First-principles data

* cubic double perovskite strontium nickel molybdate: GGA-PBEsol volume 12 Å³/atom [lab value: Sr2NiMoO6 (I4/m): volume 12.16 Å³/atom (diffraction)]
* cubic Ag3 Sn1 (space group Pm3̄m, cubic): GGA-PBEsol bulk modulus 101 GPa
* EuBi2Nb2O9 (space group Cmc21): PBE+U formation energy -2.7 eV/atom
* orthorhombic Ge3 Si2 Sn1 (space group Imm2, orthorhombic), +1% uniaxial deformation along [001], cell otherwise fixed: GGA-PBEsol lowest optical phonon at the zone centre (negative if imaginary) 62.36 cm⁻¹
* hexagonal Ag2 In1 (space group P6₃/mmc, hexagonal): r²SCAN formation energy 0.0 eV/atom
* trigonal Al1 C2 V1 (space group P3m1, trigonal), +2% uniaxial deformation along [0001], cell otherwise fixed: GGA-PBEsol largest spin moment on one atom 0.207 μB, energy relative to the unstrained cell 3.543 meV/atom, uniaxial stress, positive in tension 5.432 GPa
* rhombohedral N2 Na1 Ta1 (space group R3̄m, rhombohedral), (0001) plane strained biaxially by +3%: GGA-PBEsol lattice constant a 3.205 Å, lattice constant c 16.73 Å, density 7.769 g/cm³, mean distance to the nearest neighbour 2.231 Å, shortest distance from Ta to its first shell of neighbours 2.130 Å, longest distance from Ta to its first shell of neighbours 2.130 Å [lab value: unstrained N2 Na1 Ta1 (R-3m): a = 3.139, c = 16.925 Å]
* tetragonal Cl1 F1 Rb2 (space group P4/mmm, tetragonal): GGA-PBE (remark: doubtful) hole mass (harmonic mean over directions) 4.384 m_e
* monoclinic Lu1 O8 Ta2 Y1 (space group C2, monoclinic), (001) plane strained biaxially by -1.2%: mBJ calculated smallest direct gap 5.348 eV
* tetragonal Co3 Cu1 Ni4 (space group P4mm, tetragonal), uniaxial strain ∥ [100]: +2%: PET-OMat-S (machine-learned potential) energy relative to the unstrained cell 2.952 meV/atom, uniaxial stress, positive in tension 4.199 GPa
* orthorhombic As3 Ga2 In1 (space group Imm2, orthorhombic), (010) plane strained biaxially by +0.5%: GGA-PBEsol longest distance from As to its first shell of neighbours 2.636 Å, strain normal to the (010) plane -0.288 %
* SnWS2Se2 (space group P2/m), at 4 GPa: rev-vdW-DF2 calculated band gap 0.0 eV
* rhombohedral Br1 N1 Na1 Ti1 (space group R3m, rhombohedral), (0001) plane strained biaxially by -1.5%: AM05 magnetic moment 0.2 μB/atom
* trigonal Hf1 Hg1 N1 Sb1 (space group P3m1, trigonal): GGA-PBE volume 26 Å³/atom
* NaLiH2 (space group P4/mmm): PBE+D3(BJ) electron effective mass 0.46 m_e
* orthorhombic Hf1 O5 W1 (space group Pmn2₁, orthorhombic), (010) plane strained biaxially by -1%: GGA-PBE calculated band gap 1.0 eV
* orthorhombic Br2 I2 Mg1 Pb1 (space group Pmm2, orthorhombic): PBE+D3(BJ) calculated band gap 2.3 eV
* RuNbO4 (space group Cmmm): revPBE magnetic moment 0.1 μB/atom
* Ge1 Sb2 Se2 Te2, 2D slab: rVV10 calculated smallest direct gap 0.505 eV
* monoclinic Bi1 Sb1 Se3 (space group C2/m, monoclinic): HSE (remark: doubtful: the step to a band edge, which was taken from another method's bands, may not hold here) calculated smallest direct gap 0.507 eV
* InTe, sheet: PET-OMAD-S (machine-learned potential) mean in-plane Young's modulus of the sheet 40.32 N/m
* Ir4SiGe3 (space group Cm), on the lattice of Co4SiGe3: r2SCAN+rVV10 density of states within about 0.2 eV of the Fermi level 0.323 states/eV per atom
* LuNiGe3 (space group Cmmm): GGA-PBE lattice constant a 4.074 Å, lattice constant b 21.61 Å, lattice constant c 4.044 Å
* rhombohedral Cd2 S1 Se1 (space group R3m, rhombohedral): PET-OMat-S (machine-learned potential) volume 28 Å³/atom